PBEsol+SOC predicts that Zr2CuPdAl2 [#12] (remark: doubtful: a missing or small moment may come from starting with too little spin, or none) has a magnetic moment per atom of 0.00 Bohr magnetons per atom.
GFN1-xTB (tight binding) predicts that zinc-blende aluminum monophosphide [#216] has a V/N of 21.5 Å3/atom.
DFT (PBEsol) predicts that In2Ga3As5 [Imm2] (remark: without LO-TO splitting) has an ω_max(Γ) of 256 1/cm. In the lab, In0.4Ga0.6As (alloy, F-43m) shows a highest zone-centre phonon of 260 cm⁻¹ (far-infrared reflectivity).
hybrid DFT (HSE06) gives SnVS3Se [#156] a magnetic moment per atom of 0.17 Bohr magnetons per atom.
DFT (r2SCAN) predicts that CdPbGePAs [#1] has a V/N of 25.0 Å3/atom.
DFT (PBEsol) predicts that W5Ti3 [P-4m2] has a calculated VBM–CBM gap of 0.00 eV.
PBEsol+SOC gives L12 Ni3Fe [#221] (-3% uniaxial deformation along [110]) a mean density of states in a window of roughly ±0.2 eV centred on E_F of 0.788 states/eV per atom, a largest local spin magnetic moment μ_spin of 2.838 Bohr magnetons and a highest atom-resolved orbital moment m_L in absolute value of 0.055 Bohr magnetons. When unstrained Ni3Fe (Cu3Au type, Pm-3m) is measured, the ordered moment is 2.97 μB (for Fe, ordered, neutron diffraction).
hybrid DFT (HSE06) gives Ni3Ga2Zn [#164] a softest optical mode frequency at q = 0 (negative if unstable) of 107.6 1/cm.
DFT (LDA) predicts that NaLiS2 [P-6m2] (remark: doubtful: this method may have relaxed the cell to another structure than the given one) has a V/N of 18.6 Å3/atom.
vdW-DF3-opt1 predicts that Y4Se3SCl4 [#42] (strained +2.25% in shear between [100] and [001]) has a calculated VBM–CBM gap of 2.29 eV.
N12 predicts that Zr2Ru3Si [#166] has a V/N of 15.8 Å3/atom.
DFT (PBEsol) predicts that Nb4N2PAs [#187] has a stiffness matrix element C33 of 363.7 GPa, a stiffness matrix element C44 of 134.2 GPa, a Poisson's ratio (Voigt–Reuss–Hill average) of 0.312, a longitudinal sound speed in the polycrystalline material of 6.795 km s⁻¹, a polycrystalline transverse sound velocity of 3.551 km s⁻¹ and an elastic Debye temperature θ_D of 497.0 K.
hybrid DFT (HSE06) gives MgHgSiGeP4 [#82] a formation energy per atom of -0.27 eV per atom.
mBEEF gives MgCdO2 [R-3m] (+2% biaxial strain in the (0001) plane, other dimensions held) a calculated VBM–CBM gap of 1.83 eV.
PET-OMAD-S (machine-learned potential) gives BaSrNBr [#160] a formation energy per atom of -1.37 eV per atom.
PET-OMat-S (machine-learned potential) gives V2CGe [#194] (pressurized to 6 GPa) a V/N of 11.5 Å3/atom.